r²SCAN run on Sr₄Ca₆PdIr₃ (P1, no. 1) finished: density = 5.008 g/cm³, avg. NN distance rNN = 2.957 Å, a-axis lattice constant = 6.507 Å, unit-cell parameter b = 8.519 Å, unit cell dimension c = 8.767 Å, mean separation ⟨d⟩ between iridium and its 9 closest neighbors = 3.180 Å
PBEsol+DMFT run on GdFe₅ (P6/mmm, no. 191) finished: largest paramagnetic-state d-shell local moment at long times = 1.430 μB, largest unscreened (instantaneous) d-shell local moment = 2.176 μB
r²SCAN run on FePt3Ni4 (Immm) finished: formation energy from the elements = -0.18 eV atom⁻¹
r²SCAN+D3(BJ) run on TiNbSi(101̄0) slab (P6̄2m, no. 189), 11.7 Å film finished: density of states within about 0.2 eV of the Fermi energy = 0.761 states/eV per atom
r²SCAN run on Rb2OsO2F4 (C2/m), neutral Rb vacancy, 36-atom cell (remark: doubtful) finished: total spin moment ms of the cell = 0.272 μB, maximum local spin moment = 0.156 μB
HSE run on TlCuHfS3 (Cmcm) finished: a-axis lattice constant = 3.718 Å, unit-cell parameter b = 14.36 Å, unit cell dimension c = 9.779 Å, density = 6.904 g/cm³, avg. NN distance rNN = 2.498 Å, min. internuclear distance = 2.291 Å [expt.: a = 3.694, b = 14.03, c = 9.75 Å (single crystal, single-crystal X-ray diffraction, on the paper's own axes)]
r²SCAN run on TlCuTiSe₃ (P2₁/m, no. 11) finished: mean separation ⟨d⟩ between thallium and its 6 closest neighbors = 3.310 Å
r²SCAN run on HfSeTe(100) slab (F4̄3m, no. 216), 9.7 Å film finished: theoretical Eg (direct) = 0.221 eV
mBEEF run on Co₂GaGe₂ (P3̄m1, no. 164), neutral Co vacancy, 30-atom cell finished: density of states within about 0.4 eV of the Fermi energy = 0.368 states/eV per atom
HSE run on NbMo₇ (R3̄m, no. 166), substitutional Ta on the Nb site, 1 in 4 finished: substitutional energy = -0.14 eV
HSE run on Ba₂Ag₄Zn₃Ga (P4̄m2, no. 115), neutral Ag vacancy (site 2 of 3), 30-atom cell, from the pure elements (remark: doubtful: it includes the strain energy of another functional's geometry) finished: E_form = 0.49 eV
HSE run on YMn2B2 (I4/mmm) finished: theoretical band gap Eg = 0.00 eV
r²SCAN run on Fe₆PdNi₅ (Cmmm, no. 65), neutral Fe vacancy (next to 4 Fe, 6 Ni and 2 Pd), 36-atom cell (remark: doubtful) finished: total spin moment ms of the cell = 61 μB
LDA run on KCuTe(112̄0) slab (P6₃/mmc, no. 194), 8.8 Å film finished: CBM depth below vacuum = 2.52 eV
MACE-MPA-0 (machine-learned potential) run on NiAgPd2In (Cm) finished: mean atomic volume = 16.6 Å³/atom
r²SCAN run on CaYS2 (P63/mmc), (11-20) surface, 3.9 Å film finished: density of states within about 0.2 eV of the Fermi energy = 0.609 states/eV per atom